Simulation summary

r2SCAN meta-GGA predicts that NbFeSn2O6 (Pmm2) has a total magnetic moment per atom of 0.50 μB per atom. DFT (PBEsol) predicts that NiCoHfSi2 (I-4m2) (ε_biax = +3.6% in the (110) plane, all other strains zero) has a total magnetic moment per atom of 0.13 μB per atom. DFT (PBEsol) gives VHfO4 (P-421m) (+1% isotropic strain within the (001) plane) a total magnetic moment per atom of 0.17 μB per atom. AM05+U predicts that NbFeBa2O6 (P4/mmm) (ε = +3.6% along [001], all other strain components zero) (remark: not the ground state) has a total magnetic moment per atom of 0.50 μB per atom. DFT (PBE) predicts that VTi2HfO8 (Pmmm) (under uniaxial strain of -3% in the [001] direction) has a total magnetic moment per atom of 0.08 μB per atom. DFT (PBEsol) gives Ni6FeMn (P4/mmm) (ε_biax = +1.5% in the (100) plane, all other strains zero) a total magnetic moment per atom of 1.21 μB per atom. DFT (PBE) predicts that Ag3Co2Ca (P6/mmm) has a total magnetic moment per atom of 0.45 μB per atom. DFT (PBE) gives Cr2FeS2Se2 (C2/m) (+0.8% isotropic strain within the (001) plane) a total magnetic moment per atom of 0.29 μB per atom. r2SCAN meta-GGA predicts that Ni4Pt3 (C2/m) (↑↓↑↓ spin stacking of (010) planes) has a total magnetic moment per atom of 0.00 μB per atom. optB86b-vdW predicts that NiPt2Fe (P4/mmm) ([100]–[001] shear strain: +0.75%) has a total magnetic moment per atom of 1.16 μB per atom. WC predicts that FeSrCO2 (P4/mmm) (under uniaxial strain of -4.5% in the [001] direction) has a total magnetic moment per atom of 0.32 μB per atom. r²SCAN+rVV10 predicts that Co3N (P6322) has a total magnetic moment per atom of 0.95 μB per atom. r2SCAN meta-GGA predicts that Fe2CaGeO6 (C2) has a total magnetic moment per atom of 0.00 μB per atom. DFT (PBE) predicts that VTiO4 (I-4m2) (under an applied pressure of 16 GPa) has a total magnetic moment per atom of 0.15 μB per atom. DFT-LDA predicts that VNbAs2Cl2 (P2/m) has a total magnetic moment per atom of 0.00 μB per atom. PBE+U gives Au3Gd3As4 (I-43d) a total magnetic moment per atom of 0.00 μB per atom. DFT (PBE) gives CoPd (Imma) a total magnetic moment per atom of 1.08 μB per atom. Experimentally, CoPd (alloy, Fm-3m) has a saturation moment per atom of 1.165 μB (magnetic induction). DFT-LDA gives CoScH2 (Pmmm) a total magnetic moment per atom of 0.00 μB per atom. DFT (PBE) gives La2RuAlO6 (P4/mmm) (remark: doubtful) a total magnetic moment per atom of 0.06 μB per atom. DFT (PBE) gives Bi2FeAlO6 (R-3) (-1% biaxial strain in the (0001) plane) a total magnetic moment per atom of 0.50 μB per atom. DFT (PBEsol) predicts that Fe2CoPd2Ni3 (C2/m) (+1.6% biaxial strain in the (010) plane) has a total magnetic moment per atom of 1.27 μB per atom. PBE+U predicts that ZrMn3Cs2F12 (R-3m) has a total magnetic moment per atom of 0.28 μB per atom. DFT-LDA gives VMo3S8 (P-6m2) a total magnetic moment per atom of 0.00 μB per atom. DFT (PBE) gives fcc Ni (remark: doubtful) a total magnetic moment per atom of 0.61 μB per atom. Measurements on it find a saturation moment per atom of 0.62 μB (0 K). DFT (PBE) gives GaFe3Mn3Ge (P4mm) a total magnetic moment per atom of 1.49 μB per atom. revTPSS predicts that NiFe (R-3m) (+1.5% biaxial strain in the (0001) plane) has a total magnetic moment per atom of 1.65 μB per atom. In experiments on unstrained Fe0.5Ni0.5 (alloy, Fm-3m), the saturation moment per atom is 1.56 μB (single crystal, 300 K, disordered, volume magnetization). revTPSS predicts that NiAs-type MnSb (constrained to the MnBi lattice) has a total magnetic moment per atom of 1.74 μB per atom. In the lab, unstrained MnSb (P63/mmc) shows a saturation moment per atom of 1.75 μB (0 K). DFT (PBEsol) predicts that NiVSi (F-43m) has a total magnetic moment per atom of 0.29 μB per atom. rSCAN gives MnCdPI (Cm) (+2% isotropic strain within the (001) plane) a total magnetic moment per atom of 0.00 μB per atom. DFT-LDA predicts that Cr2OSCl2 (Pmm2) (constrained to the Cr2OSBr2 lattice) has a total magnetic moment per atom of 1.00 μB per atom. DFT (PBE) gives Sn6Mn6Mg (P6/mmm) (ferromagnetic order) a total magnetic moment per atom of 1.09 μB per atom. TPSS gives IrRuLi4O6 (C2) (+2.4% isotropic strain within the (010) plane) a total magnetic moment per atom of 0.25 μB per atom.